According to r2SCAN meta-GGA, C14 Laves phase CaLi2 in P63/mmc (on the lattice of CaMg2) has a DOS within ~0.4 eV of E_F of 0.648 states/eV per atom.
At the PET-MAD-S 1.6+D3(BJ) (machine-learned potential) level, Zn2AsBr in P2 (-0.8% biaxial strain in the (001) plane) shows a strain energy per atom of 0.669 meV/atom and a half-trace of the in-plane stress tensor (compression negative) of -0.609 GPa.
According to optB88-vdW, 3R-gallium monoselenide (-2% biaxial strain in the (0001) plane) has a m_h* (harmonic average over directions) of 0.243 m0, a strain energy per atom of 6.330 meV/atom and a half-trace of the in-plane stress tensor (compression negative) of -2.128 GPa. In experiments on GaSe (phase not stated), the hole mass is 0.5 m_e (density-of-states, approximate value, p-type, Hall constant).
According to HSE06 hybrid DFT, a sheet of WMoSe4 (+0.5% biaxial strain in its plane) has a calculated band gap E_g of 2.05 eV.
According to r2SCAN+D3(BJ), Sr3ZrRuO7 in I4mm, #107 (at 4 GPa) has a net magnetization of 0.17 μB/atom.
At the PBE+U+SOC level, LiCuClBr in P3m1, #156 shows a cell volume per atom of 22.6 Å³ per atom.
At the DFT (PBEsol) level, cubic strontium titanium trioxide in Pm-3m, #221 shows a cell volume per atom of 11.8 Å³ per atom. When it is measured, the volume is 11.91 Å³/atom (diffraction).
At the DFT (PBE) level, GeSi5N8 in I-4, #82 shows a static dielectric constant ε_0 of 9.8.
According to PET-MAD-S 1.6+D3(BJ) (machine-learned potential), trigonal elemental selenium has a cell volume per atom of 27.6 Å³ per atom. Experimentally, Se (P3121) has a volume of 27.26 Å³/atom (diffraction).
At the DFT-LDA level, a 2D form of Sb2Se3 (diantimony triselenide) (on the lattice of Sb2S3) shows a calculated band gap E_g of 0.93 eV.
According to DFT (PBE), KBiHf2O6 in Amm2, #38 (+1.5% biaxial strain in the (001) plane) has a calculated E_g^dir of 3.727 eV.
At the DFT (PBE) level, a sheet of TiZrPTe2 (+4.8% uniaxial strain in its plane, at right angles to a shortest lattice vector, other dimensions held) shows a vacuum work function of 5.08 eV.
At the r2SCAN meta-GGA level, Co6HfZr2Si6 in C2/m (+1.6% biaxial strain in the (001) plane, other dimensions held) shows a DOS within ~0.4 eV of E_F of 0.536 states/eV per atom, a strain energy per atom of 9.756 meV/atom and a half-trace of the in-plane stress tensor (compression negative) of 7.190 GPa.
According to DFT (PBE), Ba2ZrTiO6 in Pmm2, #25 (at 6 GPa) has a cell volume per atom of 13.7 Å³ per atom.
According to PET-MAD-S 1.6 (machine-learned potential), Si8Ge7C in F-43m, #216 (+1% biaxial strain in the (001) plane) has a strain energy per atom of 1.836 meV/atom and a half-trace of the in-plane stress tensor (compression negative) of 1.455 GPa.
According to PET-OMat-S (machine-learned potential), Al3PBiSb in P3m1 has a bulk modulus B_0 of 51 GPa.